Formula	Symmetry	Case	Method	Volume [Å³ per atom]	observed
orthorhombic Ag2HgGeSe4	No. 31	-	HSE	27	-
MnSnF6	R-3	-	HSE	16	volume = 14.93 Å³/atom (diffraction)
tetragonal Dy3MgMn4Si4	No. 99	-	r²SCAN	19	-
tetragonal Ra4Hf3TiO12	No. 123	-	HSE	15	-
rhombohedral cuprous selenocyanate	No. 160	-	HSE	21	-
olivine-type NaYGeO4	-	-	r²SCAN	14	-
orthorhombic Th3OsTe2	No. 63	non-spin-polarized	HSE	31	-
rhombohedral dysprosium oxide fluoride	-	-	r²SCANh	13	-